[r²SCAN] Mn2TmSi2C (P4/mmm) (remark: 4f moments left out): largest atomic moment = 2.14 μB, magnetisation = 0.00 T, size of the spin polarisation at Fermi level = 0.00 %, lead of parallel spins over the best other order = -89 meV per magnetic atom
[r2SCAN+U] W2FeMn4NaO12 (P1) (remark: the magnetic order is undecided): largest atomic moment = 4.16 μB, magnetisation = 0.77 T, lead of parallel spins over the best other order = -67 meV per magnetic atom
[r2SCAN+U] cuprous ferrite (P3m1): largest atomic moment = 3.54 μB, magnetisation = 0.00 T, lead of parallel spins over the best other order = -115 meV per magnetic atom [experiment: CuFeO2 (delafosite, R-3m): ordered moment 4.4 μB (for Fe); CuFeO2 (delafossite, rhombohedral, R-3m): saturation moment per atom 1.25 μB (powder, in a saturating field, 8 K, pulsed-field magnetization)]
[r2SCAN+rVV10] Mn2GeSe4 (Pnma): largest atomic moment = 4.38 μB, magnetisation = 0.00 T, lead of parallel spins over the best other order = -64.3 meV per magnetic atom
[r²SCAN] PtCo2Ge (I-4m2): largest atomic moment = 1.72 μB, magnetisation = 0.63 T, size of the spin polarisation at Fermi level = 51 %, lead of parallel spins over the best other order = 14 meV per magnetic atom
[r²SCAN] CrMo2V (Cmme): largest atomic moment = 2.71 μB, magnetisation = 0.00 T, size of the spin polarisation at Fermi level = 0.00 %
[r2SCAN+rVV10] AgRuO5P (Pnna): largest atomic moment = 1.04 μB, magnetisation = 0.00 T
[r²SCAN] Al2PtMn (P4/mmm) (remark: the magnetic order is undecided): largest atomic moment = 2.96 μB, magnetisation = 0.00 T, size of the spin polarisation at Fermi level = 0.00 %, lead of parallel spins over the best other order = -1 meV per magnetic atom
[r²SCAN] Pt4Fe3 (R3): largest atomic moment = 3.29 μB, magnetisation = 1.29 T, size of the spin polarisation at Fermi level = 59 %, lead of parallel spins over the best other order = 67 meV per magnetic atom
[r²SCAN] Na2SnOsO6 (P-1): largest atomic moment = 0.41 μB, magnetisation = 0.00 T
[r²SCAN] InFeMg3N4 (P2_1/c): largest atomic moment = 3.23 μB, magnetisation = 0.00 T, lead of parallel spins over the best other order = -605 meV per magnetic atom
[r2SCAN+U] Cs2NiFeO4 (P-1): largest atomic moment = 3.62 μB, magnetisation = 0.00 T, lead of parallel spins over the best other order = -358 meV per magnetic atom
[r2SCAN+rVV10] V2MnS4 (C2/m): largest atomic moment = 4.17 μB, magnetisation = 0.10 T, lead of parallel spins over the best other order = -61.3 meV per magnetic atom
[r²SCAN] Al3Pd2Fe (P-3m1): largest atomic moment = 2.04 μB, magnetisation = 0.00 T, size of the spin polarisation at Fermi level = 0.00 %, lead of parallel spins over the best other order = -57 meV per magnetic atom
[r²SCAN] IrHfPtO6 (P2_1/c) (remark: the magnetic order is undecided): largest atomic moment = 0.17 μB, magnetisation = 0.00 T, size of the spin polarisation at Fermi level = 0.00 %, lead of parallel spins over the best other order = -3.6 meV per magnetic atom
[r2SCAN+rVV10] RuRhBiO6 (P312): largest atomic moment = 1.29 μB, magnetisation = 0.21 T, size of the spin polarisation at Fermi level = 98 %, lead of parallel spins over the best other order = 18 meV per magnetic atom